Simulation summary

When Zn<sub>4</sub>TeS<sub>3</sub> (#160) (temperature: 300, grain: 20, mass of: S, mass: 79.0) is calculated with Boltzmann equation in r2SCAN+rVV10, with S's mass set to 79, the share of κ<sub>lat</sub> due to interband phonon tunnelling at 300 K (r2SCAN, Boltzmann equation, mass substitution on one element) is 2.00 %, the four-phonon scattering fraction for heat-carrying modes at 300 K from the Boltzmann transport equation with r2SCAN and an altered atomic mass for one element is 16.0 %, the κ-weighted median phonon MFP at 300 K with mass substitution on one element (Boltzmann transport, r2SCAN meta-GGA) is 81.8 nm, the a-axis lattice thermal conductivity κ<sub>lat</sub> at 300 K with mass substitution on one element (r2SCAN, phonon BTE) is 12.94 W/(m·K), the r2SCAN lattice thermal conductivity κ<sub>lat</sub> in the b direction at 300 K from the Boltzmann transport equation with one element's mass altered is 12.94 W/(m·K) and the lattice thermal conductivity along the c axis at 300 K (BTE, r2SCAN, one element's mass modified) is 9.40 W/(m·K). We ran r²SCAN on Rb<sub>2</sub>Sn<sub>3</sub>O<sub>7</sub> (#62) and found that its ε<sub>elec</sub> from r2SCAN is 3.54. When the (100) surface of LaPd2Sb2 (P4/nmm) is calculated with r²SCAN, the electron work function is 4.15 eV. We ran DD-RSH-CAM with spin-orbit coupling on LaGaTe<sub>2</sub> (#11) and found that its calculated DD-RSH-CAM E<sub>g</sub>(min. direct) − E<sub>g</sub>(fundamental) is 0.07 eV. We ran r²SCAN on MnIrO4 (Cmmm) and found that its net magnetic moment μ is 0.35 Bohr magnetons per atom. When RbCd<sub>4</sub>As<sub>3</sub> (#166) is calculated with r²SCAN, the mean atomic volume is 27.3 A^3/atom. In the lab, it shows a volume of 26.70 Å³/atom (200 K, diffraction). When Ba<sub>4</sub>Cu<sub>2</sub>Sc<sub>2</sub>O<sub>9</sub> (#69) is calculated with r2SCAN+U, the mean atomic volume is 16.1 A^3/atom. We ran r2SCAN+rVV10 on Zn3O(SO4)2 (P21/m) and found that its mean atomic volume is 12.1 A^3/atom. Experiment gives it a volume of 12.29 Å³/atom (diffraction). We ran r²SCAN on La<sub>4</sub>Rh<sub>3</sub>Si (#25) and found that its mean atomic volume is 24.4 A^3/atom. We ran r2SCAN+rVV10 on Pb<sub>3</sub>WO<sub>6</sub> (#15) and found that its compression modulus is 30 GPa. We ran phonons at Γ and the response to a field (r2SCAN+rVV10) on CdIn<sub>2</sub>GeN<sub>4</sub> (#121) and found that its DC dielectric constant specified in the AMSET settings is 12.9 and its effective polar-optical-phonon (POP) energy is 68 meV. We ran r²SCAN on Ca<sub>6</sub>RhPt (#163) and found that its net magnetic moment μ is 0.00 Bohr magnetons per atom. We ran r²SCAN on AgCu<sub>2</sub>AsTe<sub>4</sub>(110) surface (#121) and found that its specific surface energy is 0.28 J m-2. We ran r²SCAN on HfTi<sub>3</sub>C<sub>4</sub>(021) surface (#65) and found that its specific surface energy is 1.76 J m-2. We ran r2SCAN+rVV10 on Tl<sub>5</sub>Sb<sub>10</sub>As<sub>3</sub>S<sub>22</sub> (#1) and found that its crystallographic density D<sub>x</sub> is 5.06 g/cm^3, its energy relative to competing phases is 0 meV per atom and its crystal binding energy relative to isolated atoms is 3.26 eV atom⁻¹. We ran TASK on Ca<sub>10</sub>(PO<sub>4</sub>)<sub>6</sub>S (#147) and found that its excess of the minimum direct energy gap over E<sub>g</sub> (DFT, TASK functional) is 0.00 eV. We ran r2SCAN+U on MgMn5O8 (I-4m2) (remark: without scattering by spins) and found that its κ<sub>L</sub> along a at 300 K (BTE, r2SCAN+U) is 16.17 W/(m·K), its lattice thermal conductivity along the b axis at 300 K (BTE, r2SCAN+U) is 16.17 W/(m·K), its lattice thermal conductivity along the c axis at 300 K (BTE, r2SCAN+U) is 9.00 W/(m·K), its lattice thermal conductivity along the most conductive direction at 300 K (BTE, r2SCAN+U) is 16.17 W/(m·K) and its average κ<sub>L</sub> at 300 K without isotope scattering (r2SCAN+U, phonon BTE) is 13.80 W/(m·K). When Mg2SeS (P-4m2) is calculated with HSE06, the calculated smallest valence-to-conduction band separation at the same k-point is 3.81 eV, the calculated band-gap energy (incl. SOC) is 3.70 eV, the crystallographic density D<sub>x</sub> is 2.71 g/cm^3 and the energy relative to competing phases is 22 meV per atom. When Ti<sub>4</sub>O (#47) is calculated with r²SCAN, the calculated electronic band gap is 0.00 eV. When YCoC2 (Amm2) is calculated with r²SCAN, the compression modulus is 179 GPa. When GeSiO<sub>4</sub> (#152) (temperature: 300, grain: 20) is calculated with r²SCAN, the phonon thermal conductivity κ<sub>ph</sub> in the direction where it is highest, from the Boltzmann equation with r2SCAN at 300 K is 9.66 W/(m·K), the Tr(κ<sub>L</sub>)/3 of the isotopically pure material at 300 K (BTE, r2SCAN functional) is 6.46 W/(m·K), the 4ph scattering rate Γ<sub>4ph</sub> normalised by the total rate for heat-carrying modes at 300 K (BTE with r2SCAN force constants) is 22.0 %, the phonon mean free path at which the normalized cumulative κ<sub>L</sub> reaches 0.5 (BTE with r2SCAN, T = 300 K) is 42.3 nm, the κ<sub>L</sub> along a at 300 K (BTE, r2SCAN) is 4.78 W/(m·K) and the κ<sub>lat</sub>,b (300 K, BTE, r2SCAN) is 4.78 W/(m·K). When Y2HfO5 (Cmcm) is calculated with HSE06, the calculated electronic band gap is 5.80 eV. We ran Boltzmann equation in r2SCAN, with Sr's mass set to 137.3 on Sr3Lu4O9 (R3) (temperature: 300, mass of: Sr, mass: 137.3) and found that its orientation-averaged phonon thermal conductivity at 300 K from the Boltzmann transport equation using r²SCAN and a modified mass for one element is 3.42 W/(m·K), its largest eigenvalue of κ<sub>lat</sub> (r2SCAN, phonon BTE, T = 300 K, one element's mass altered) is 3.47 W/(m·K), its κ<sub>lat</sub> along the lowest-conductivity axis (T = 300 K, BTE, r²SCAN, mass of one atomic species changed) is 3.33 W/(m·K), its κ<sub>lat</sub> anisotropy ratio (max/min) at 300 K from the r2SCAN phonon BTE with mass substitution on a single element is 1.04, its mean phonon thermal conductivity of the isotopically pure crystal at 300 K from the Boltzmann transport equation in r2SCAN, with the mass of one element altered is 3.43 W/(m·K) and its average phonon linewidth-to-frequency ratio at 300 K from the r2SCAN Boltzmann transport equation with the mass of one element modified is 3.24 %. When TlBr2 (Pnna) is calculated with optB86b-vdW, the mean atomic volume is 35.6 A^3/atom. As measured, it has a volume of 36.14 Å³/atom (diffraction).